Simulation summary

| Formula | Symmetry | Theory | Incompressibility [GPa] | experimental value |
|---|---|---|---|---|
| Sc4C3N | Pm-3m | DFT-PBE | 162 | - |
| tetragonal WGeSi | I4mm, #107 | PET-OMAD-S (machine-learned potential) | 200 | - |
| orthorhombic CsRbAs2O4 | Pmc21, #26 | MACE-MPA-0+D3(BJ) (machine-learned potential) | 19 | - |
| Bi4S4Br3Cl | Pm | PET-MAD-S 1.6+D3(BJ) (machine-learned potential) | 23 | - |
| monoclinic Bi2Sb2SSe5 | C2/m, #12 | PET-MAD-S 1.6+D3(BJ) (machine-learned potential) | 38 | - |
| cubic Lu4SeS3 | Pm-3m, #221 | PET-OMAD-S (machine-learned potential) | 57 | - |
| ScSbSe2Te | R3m | MACE-MPA-0+D3(BJ) (machine-learned potential) | 34 | - |
| Hf4ZrN5 | I4/mmm | PET-OMat-S (machine-learned potential) | 252 | - |
| rhombohedral In5PAs4 | R3m, #160 | PET-OMat-S (machine-learned potential) | 50 | - |
| rhombohedral Hf2ZrS3 | R32, #155 | MACE-MPA-0 (machine-learned potential) | 169 | - |
| rhombohedral Al4P3As | R3m, #160 | SevenNet-l3i5 (machine-learned potential) | 82 | - |
| monoclinic GaAlSe3 | Cc, #9 | DFT-PBE | 28 | - |
| monoclinic Nb5Te2S2 | C2/m, #12 | PET-OMat-S (machine-learned potential) | 106 | - |
| orthorhombic PtPdZn2 | Pmmm, #47 | DFT-PBEsol | 190 | - |
| tetragonal Ba4F4BrClI2 | I4mm, #107 | DFT-PBEsol | 30 | - |
| GaAlAsSb | R3m | DFT (LDA) | 64 | - |
| tetragonal HfTaNbC3 | I4mm, #107 | DFT-PBEsol | 304 | - |
| rock-salt SnSe | - | DFT-PBEsol | 58 | SnSe (Pnma): bulk modulus 31 GPa (isothermal) |
| orthorhombic Si3C2Ge | C2221, #20 | PET-OMAD-S (machine-learned potential) | 148 | - |
| orthorhombic TaNb3C2N2 | Pmm2, #25 | PET-OMat-S (machine-learned potential) | 291 | - |
| trigonal CoNiCu2Al6 | P3m1, #156 | DFT-PBEsol | 132 | - |
| rock-salt TaC | Fm-3m | DFT (r2SCAN) | 341 | bulk modulus 330 GPa |
| monoclinic InPN2O | Cm, #8 | SevenNet-l3i5 (machine-learned potential) | 101 | - |
| SnGe2STe2 | Cm | PET-MAD-S 1.6 (machine-learned potential) | 26 | - |
| Mg6As2PBr3 | R32 | DFT-PBEsol | 44 | - |
| monoclinic Nb3Mo4 | C2/m, #12 | PET-MAD-S 1.6 (machine-learned potential) | 154 | - |
| hexagonal Al3Zn | P63/mmc, #194 | SevenNet-0 (machine-learned potential) | 64 | - |
| tetragonal FeCo2Ni | I-4m2, #119 | PET-OMat-S (machine-learned potential) | 178 | - |
| monoclinic SnGe2Si5 | Pm, #6 | DFT-PBE | 72 | - |
| monoclinic In4Ga2P3As3 | Cm, #8 | MACE-MPA-0 (machine-learned potential) | 62 | - |
| cubic Sc4Al3Cu | Im-3m, #229 | DFT (r2SCAN) | 84 | - |
| hexagonal TaNb6N7 | P-6m2, #187 | SevenNet-l3i5 (machine-learned potential) | 337 | - |